DFT results

## tetragonal WTiO$_{4}$ (space group I4$_{1}$md, #109)
DFT (r2SCAN) results
N(E) within ~0.4 eV of E$_{F}$: 0.514 states/eV per atom

## trigonal Sn$_{7}$Si$_{2}$C$_{3}$ (space group P3m1, #156), 4 GPa
hybrid DFT (HSE06) results
N(E) within ~0.4 eV of E$_{F}$: 0.312 states/eV per atom

## trigonal TaSn$_{3}$S$_{2}$Se$_{6}$ (space group P3m1, #156)
revTPSS results
N(E) within ~0.4 eV of E$_{F}$: 0.218 states/eV per atom

## orthorhombic FeSn$_{2}$ (space group Fddd, #70), opposite spins on successive (010) layers
DFT (r2SCAN) results
N(E) within ~0.4 eV of E$_{F}$: 0.585 states/eV per atom
largest atomic spin magnetic moment: 2.149 Bohr magnetons
lab value: FeSn2 (tetragonal, I4/mcm): ordered moment 1.6 μB (for Fe, neutron diffraction)

## rhombohedral Ca$_{2}$LaAg$_{2}$Ga$_{7}$ (space group R-3m, #166)
r2SCAN-L results
N(E) within ~0.4 eV of E$_{F}$: 0.375 states/eV per atom

## VPtGa (space group Cmcm), -4.5% uniaxial strain along [010]
DFT-PBEsol results
N(E) within ~0.4 eV of E$_{F}$: 0.912 states/eV per atom
largest atomic spin magnetic moment: 1.179 Bohr magnetons
tension-positive uniaxial stress: -11.46 GPa

## cubic AgSnBi (space group P-43m, #215)
LAK results
N(E) within ~0.4 eV of E$_{F}$: 0.550 states/eV per atom

## tetragonal UCo$_{2}$Ge$_{2}$ (space group P4/mmm, #123)
DFT (r2SCAN) results
remark: doubtful
N(E) within ~0.4 eV of E$_{F}$: 0.669 states/eV per atom
spin polarization near the Fermi level: 23.54 %
largest atomic spin magnetic moment: 2.344 Bohr magnetons

## trigonal Si$_{3}$GeSn$_{2}$ (space group P3m1, #156), -3% (0001) biaxial strain
hybrid DFT (HSE06) results
N(E) within ~0.4 eV of E$_{F}$: 0.131 states/eV per atom

## Ag4Sn3Se8 (space group R-3m), -2.4% biaxial strain in the (11-20) plane
DFT (LDA) results
N(E) within ~0.4 eV of E$_{F}$: 0.321 states/eV per atom

## tetragonal Rb$_{2}$NiF$_{5}$ (space group P4/mmm, #123), NM calculation
DFT-PBEsol results
N(E) within ~0.4 eV of E$_{F}$: 0.243 states/eV per atom
E − E(FM start): 3.23 meV per Ni atom

## tetragonal FeSi$_{5}$ (space group I4/mcm, #140), -3% (001) biaxial strain
DFT (r2SCAN) results
N(E) within ~0.4 eV of E$_{F}$: 0.461 states/eV per atom
strain energy: 25.62 meV/atom
mean in-plane stress σ$_{∥}$ (positive = tensile): -11.06 GPa

## orthorhombic CoNi$_{5}$Cu$_{10}$ (space group Cmmm, #65)
vdW-DF results
N(E) within ~0.4 eV of E$_{F}$: 1.004 states/eV per atom
spin polarization near the Fermi level: -32.77 %
largest atomic spin magnetic moment: 1.521 Bohr magnetons

## orthorhombic HfZr$_{2}$VS$_{8}$ (space group C222, #21)
DFT-PBEsol results
N(E) within ~0.4 eV of E$_{F}$: 0.377 states/eV per atom
spin polarization near the Fermi level: 68.63 %
largest atomic spin magnetic moment: 1.020 Bohr magnetons

## PtRuNiSi3 (space group Pm)
HISS results
N(E) within ~0.4 eV of E$_{F}$: 0.131 states/eV per atom

## orthorhombic Nb$_{11}$W (space group Immm, #71), 5 GPa
DFT-PBEsol results
N(E) within ~0.4 eV of E$_{F}$: 1.268 states/eV per atom

## orthorhombic Au$_{2}$CuAlTe$_{4}$ (space group Aem2, #39), 0.5 GPa
DFT-PBEsol results
N(E) within ~0.4 eV of E$_{F}$: 0.509 states/eV per atom

## La4AgS7 (space group C2/m)
hybrid DFT (HSE06) results
N(E) within ~0.4 eV of E$_{F}$: 0.035 states/eV per atom

## monoclinic Bi$_{5}$SnS$_{5}$ (space group C2/m, #12)
LDA (VWN) results
N(E) within ~0.4 eV of E$_{F}$: 0.406 states/eV per atom

## rhombohedral Al$_{3}$B$_{4}$N$_{6}$As (space group R3m, #160)
MS-PBEl results
N(E) within ~0.4 eV of E$_{F}$: 0.055 states/eV per atom

## MgAu4As2 (space group P42/mnm)
PBEsol+D3 results
N(E) within ~0.4 eV of E$_{F}$: 0.222 states/eV per atom

## TiMo3Si2C6 (space group P3m1)
vdW-DF-cx results
remark: doubtful: the average over energy may be far from the value at the Fermi level itself, and can even change the other way
N(E) within ~0.4 eV of E$_{F}$: 0.441 states/eV per atom

## Zr4S2Se5Te (space group P3m1), -0.5% biaxial strain in the (0001) plane
HSE06+D3(BJ) results
N(E) within ~0.4 eV of E$_{F}$: 0.150 states/eV per atom

## orthorhombic Ag$_{2}$CuAsSe$_{4}$ (space group Ama2, #40)
DFT (r2SCAN) results
N(E) within ~0.4 eV of E$_{F}$: 0.507 states/eV per atom

## Mn2AlB2 MAB phase (space group Cmmm), spins parallel
OFR2 results
N(E) within ~0.4 eV of E$_{F}$: 0.508 states/eV per atom
spin polarization near the Fermi level: 18.35 %
largest atomic spin magnetic moment: 0.371 Bohr magnetons
lab value: Mn2AlB2 (Cmmm): ordered moment 0.71 μB (for Mn, at 1.6 K, by neutron diffraction)

## orthorhombic AgMnTiS$_{4}$ (space group Imma, #74), (001) plane strained biaxially by +3%, remaining dimensions unchanged
DFT (r2SCAN) results
N(E) within ~0.4 eV of E$_{F}$: 0.274 states/eV per atom
largest atomic spin magnetic moment: 3.926 Bohr magnetons
strain energy: 17.45 meV/atom
mean in-plane stress σ$_{∥}$ (positive = tensile): 4.472 GPa

## Co3AuIn5Sn3 (space group Cm)
HSE03 results
N(E) within ~0.4 eV of E$_{F}$: 0.466 states/eV per atom

## NbMo3S7Se (space group Cm)
HSE06+D3(BJ) results
N(E) within ~0.4 eV of E$_{F}$: 0.207 states/eV per atom

## orthorhombic PbSn$_{2}$HgSe$_{4}$ (space group Imma, #74), Imma-type order, 62% pairs of dissimilar atoms
SCAN results
remark: doubtful
N(E) within ~0.4 eV of E$_{F}$: 0.262 states/eV per atom

## orthorhombic Sc$_{7}$Ge$_{2}$Te$_{2}$ (space group Imm2, #44), +1.5% uniaxial strain parallel to [001]
DFT-PBEsol results
N(E) within ~0.4 eV of E$_{F}$: 1.010 states/eV per atom
strain energy: 1.025 meV/atom
tension-positive uniaxial stress: 1.250 GPa

## orthorhombic Mn$_{2}$AlGaGe$_{2}$ (space group Imma, #74), ferromagnetic order
AM05 results
N(E) within ~0.4 eV of E$_{F}$: 0.594 states/eV per atom
spin polarization near the Fermi level: -42.08 %
largest atomic spin magnetic moment: 1.674 Bohr magnetons

## monoclinic Hf$_{4}$Ni$_{4}$BiSb$_{3}$ (space group P2$_{1}$/m, #11)
SCAN+rVV10 results
N(E) within ~0.4 eV of E$_{F}$: 0.562 states/eV per atom